First-principles data

- ZrPtGe (P6$_3$mc, no. 186): DFT (r2SCAN) (remark: doubtful) room-temperature resistivity 64 uOhm cm; vs lab value: ZrPtGe (Pnma): resistivity = 431 μΩ cm (polycrystal, 300 K, four-probe)
- Y$_2$RuAl (P4/mmm, no. 123): DFT (PBEsol) elastic Debye temperature θ$_D$ 319.4 K
- HfNi$_4$Ga (Cmmm, no. 65): hybrid DFT (HSE06) minimum optical phonon frequency ω$_{min}$ at the Γ point (imaginary modes negative) 32.98 cm^-1
- NaRbTe (P$\bar{6}$2m, no. 189): DFT (r2SCAN) atomic volume 41 Å3/atom
- CsKLiP (R3m, no. 160): DFT (PBEsol) (remark: without LO-TO splitting) highest-frequency Γ mode without LO–TO splitting 296 cm^-1
- Ag$_2$CuAl (P2/m, no. 10): DFT (PBEsol) minimum optical phonon frequency ω$_{min}$ at the Γ point (imaginary modes negative) 45.64 cm^-1, electron-phonon interaction constant lambda 0.353, electron MFP at 300 K 13.90 nm
- ZnTa$_3$B$_8$ (P6/mmm, no. 191): r²SCAN+SOC E$_{form}$ -0.4 eV/atom
- Mg$_3$TiIr$_4$ (P4/mmm, no. 123): LAK mean density of states in a window of roughly ±0.2 eV centred on E$_F$ 0.366 states/eV per atom
- MgLaNiSi$_2$ (I$\bar{4}$m2, no. 119): DFT (PBEsol) Poisson's ratio ν$_H$ in the Hill approximation 0.236, isotropic aggregate V$_P$ 5.993 km s⁻¹, aggregate shear-wave velocity V$_S$ 3.524 km s⁻¹, elastic Debye temperature θ$_D$ 444.4 K
- tetragonal RbK3Na4S4 (I4mm, tetragonal), +1.8% shear strain between [100] and [001]: r²SCAN+D4 average ε$_∞$ 3.260, isotropically averaged refractive index n(λ → ∞) 1.806
- Rb$_2$CdZn$_2$O$_4$ (C2/m, no. 12): DFT (LDA) atomic volume 15 Å3/atom
- ZrTiRu$_2$N$_4$ (Pmmm, no. 47): AM05 net magnetization 0.0 Bohr magnetons per atom